DFT results

[GGA-PBEsol] HgNaSe (C2/m), +2% uniaxial strain along [001]: volume per atom = 27.7 Å^3/atom
[r²SCAN] Hg3Zn2S5 (R3m): volume per atom = 23.4 Å^3/atom
[r²SCAN] PtAg₇ (C2/m): volume per atom = 16.9 Å^3/atom
[rVV10] C₅H₅FBrN (P2₁/m), at 6 GPa: volume per atom = 9.4 Å^3/atom
[GGA-PBEsol] Cu₃Fe₄YO₁₂ (Im3̄), spins parallel: volume per atom = 9.0 Å^3/atom [measured: Cu3Fe4YO12 (Im-3): volume = 9.76 Å³/atom (300 K, diffraction)]
[optPBE-vdW] Ge₃Bi₂Te₆ (R3m), at 2 GPa: volume per atom = 30.5 Å^3/atom [measured: Ge3Bi2Te6 (R3m) at ambient pressure: volume = 28.37 Å³/atom (diffraction)]
[HSE06+D3] GaS (R3̄m), +1% biaxial strain in the (10-10) plane: volume per atom = 22.4 Å^3/atom [measured: unstrained GaS (P63/mmc): volume = 21.57 Å³/atom (diffraction)]
[GGA-PBEsol] Pd4CuAgSn2 (P4/nmm): volume per atom = 15.7 Å^3/atom